NiMnS2 (space group Pnnm)
functional: r²SCAN
mean atomic volume: 15.5 Å3/atom

Cl6KNb (space group #216)
functional: r²SCAN+rVV10
mean atomic volume: 29.1 Å3/atom

As2Mn3Na4Se2 (space group #35)
functional: r²SCAN
mean atomic volume: 22.0 Å3/atom

ZrGeSb (space group P4/nmm)
functional: GGA-PBE
mean atomic volume: 21.4 Å3/atom

Cu2PtRhZn4 (space group #139)
functional: r²SCAN
mean atomic volume: 13.1 Å3/atom

BaCoCuO5Y (space group #99)
functional: r²SCAN+rVV10
mean atomic volume: 12.4 Å3/atom

Cs3VSe4 (space group P21/m)
functional: GGA-PBE
mean atomic volume: 42.5 Å3/atom

CuOs3Ta6 (space group #160)
functional: GGA-PBE
mean atomic volume: 16.4 Å3/atom

CeIrSi2 (space group #63)
functional: r²SCAN
mean atomic volume: 18.6 Å3/atom

Ba3HgO9Ta2 (space group #165)
functional: r²SCANh
mean atomic volume: 14.7 Å3/atom

Bi2CdMg2 (space group #60)
functional: r²SCAN
mean atomic volume: 29.2 Å3/atom

GdMoC2 (space group P63/mmc)
functional: r²SCAN
mean atomic volume: 13.2 Å3/atom

NaLiN2 (space group P63/mmc)
functional: r²SCAN
mean atomic volume: 11.1 Å3/atom

GdCrS3 (space group Cmcm)
functional: GGA-PBE
mean atomic volume: 18.8 Å3/atom

HfO6Th2 (space group #164)
functional: r²SCAN
mean atomic volume: 13.4 Å3/atom

As2CuInLi2 (space group #122)
functional: r²SCAN+rVV10
mean atomic volume: 18.1 Å3/atom

LiMn2P3Zn2 (space group #156)
functional: r²SCAN+rVV10
mean atomic volume: 17.2 Å3/atom

diaspore (AlHO2)
functional: r²SCAN+rVV10
mean atomic volume: 7.3 Å3/atom
experiment: volume 7.38 Å³/atom (diffraction)

α-Cl9Cs3Sb2 (space group #164)
functional: r²SCAN+rVV10
mean atomic volume: 32.1 Å3/atom
experiment: Cl9Cs3Sb2 (P321): volume 33.68 Å³/atom (diffraction)

CaZn (space group Cmcm)
functional: GGA-PBE
mean atomic volume: 26.6 Å3/atom

AuPbPd (space group #62)
functional: r²SCAN
mean atomic volume: 20.1 Å3/atom

Ba2O6ScU (space group #225)
functional: r²SCAN
mean atomic volume: 15.4 Å3/atom

B4CO6Si (space group #186)
functional: r²SCAN
mean atomic volume: 7.4 Å3/atom

Cl6CrRb2Sn (space group #2)
functional: r²SCAN+rVV10
mean atomic volume: 27.4 Å3/atom